Computed values

With PET-OMAD-S (machine-learned potential), we obtain for the zirconium titanium niobium silicide ZrTi₂NbSi₈ [Amm2] a softest optical mode frequency at q = 0 (negative if unstable) of 151.3 1/cm.
Calculations on Ag₅CuSn₂ intermetallic [Pmm2] (-3% biaxial strain in (010), no Poisson relaxation) with GGA-PBE (remark: doubtful) yield an E_strain of 21.58 meV/atom.
With PET-OMat-S (machine-learned potential), we obtain for B2S2Te [I41md] (at 1.5 GPa) an average volume per atom of 17 Å^3/atom.
Calculations on strontium titanium oxide (SrTiO₃) [Amm2] (biaxially strained by +2% in the (010) plane) with HSEsol yield a computed band gap of 3.5 eV. Experimentally, unstrained SrTiO3 (Pm-3m) has a band gap of 3.2 eV (bulk).
With PBE+D3(BJ), we obtain for gray elemental selenium (remark: doubtful: it relaxed to a cell whose proportions differ from the given one's by over 8%) an average volume per atom of 24 Å^3/atom. When it is measured, the volume is 27.10 Å³/atom (diffraction).
With GGA-PBEsol, we obtain for a sheet of HfSnSe2Te2 (+4% uniaxial strain in its plane, at right angles to a shortest lattice vector, other dimensions held) a DOS within ~0.2 eV of EF of 0.206 states/eV per atom, an E_strain of 11.60 meV/atom and a uniaxial stress (tension positive) of 1.853 N/m.
Calculations on Al₂SbBr [P-6m2] with rev-vdW-DF2 yield an average volume per atom of 29 Å^3/atom.
With WC, we obtain for InAlS3 [R-3] an average volume per atom of 20 Å^3/atom.
With rev-vdW-DF2, we obtain for Cd₄SSe₃ [P4/mmm] a DOS within ~0.2 eV of EF of 0.264 states/eV per atom.
Calculations on the lutetium niobium oxide Lu₃NbO₇ [Cmcm] (at the lattice parameters of La₃NbO₇) with GGA-PBE yield a computed band gap of 2.7 eV. In experiments on unstrained Lu3NbO7 (alloy, Fm-3m), the band gap is 3.8 eV (absorption edge in optical transmission).
With GGA-PBEsol, we obtain for the hafnium titanium aluminum nitride HfTi₃AlN₃ [P-6m2] a formation enthalpy of -1.6 eV per atom.
Calculations on SnSi2GeO8 [C2] (+3.6% uniaxial strain along [010], other dimensions held) with HSE yield a computed band gap of 5.3 eV.
With PET-MAD-S 1.6 (machine-learned potential), we obtain for Au₂PdIn intermetallic [P4/mmm] (biaxially strained by -1% in the (001) plane) an average volume per atom of 17 Å^3/atom.
With GGA-PBEsol, we obtain for Ru2SnSeS2 [Pc] (+3% uniaxial strain along [010], other dimensions held) an E_strain of 13.35 meV/atom and an applied uniaxial stress (σ > 0 for tension) of 8.056 GPa.
Calculations on a sheet of SnPt3S8 with GGA-PBEsol yield an electron affinity (EA) of 4.8 eV.
With GGA-PBEsol, we obtain for a sheet of ScAsSe2Te (on the lattice of ScSbSe2Te) a softest optical mode frequency at q = 0 (negative if unstable) of 56.26 1/cm.
Calculations on wurtzite aluminium phosphide (biaxially strained by +2% in the (0001) plane) with HSE06@PBE yield a computed Eg (direct) of 2.762 eV. As measured, unstrained AlP (zincblende, F-43m) has a smallest direct gap of 3.62 eV (300 K, excitonic gap, photoluminescence).
With MS2, we obtain for the tantalum niobium oxide TaNbO₅ [Pmn2₁] a directionally averaged hole effective mass (harmonic mean) of 2.268 m0.
Calculations on cupric bromide (CuBr₂) [C2/m] with PBE+D3(BJ) yield a DOS within ~0.2 eV of EF of 0.657 states/eV per atom and an average electron speed at the Fermi level of 3.571 10⁵ m/s.
With GGA-PBE, we obtain for PbCdH4 [P4/mmm] a formation enthalpy of 0.5 eV per atom.
Calculations on tetragonal rutile stannic oxide (uniaxial strain ε = -2% along [001]) with DFT-LDA yield an E_strain of 5.037 meV/atom and an applied uniaxial stress (σ > 0 for tension) of -6.958 GPa.
With HSE06@PBE, we obtain for Hf₄SnGeSi₂O₁₆ [P-4m2] (uniaxial strain ε = +1.6% along [001]) a computed band gap of 5.4 eV.
With r²SCAN, we obtain for IrRhAg₆ intermetallic [P-6m2] a D_calc of 11.94 g/cm3, a nearest-neighbor distance averaged over all atoms of 2.825 Å, a lattice constant a of 5.702 Å, a c of 4.654 Å and a mean distance d_avg of the 12 nearest atoms from the Ag site of 2.852 Å.
Calculations on BaCaZrTiO₆ [F-43m] with GGA-PBEsol yield a formation enthalpy of -3.3 eV per atom.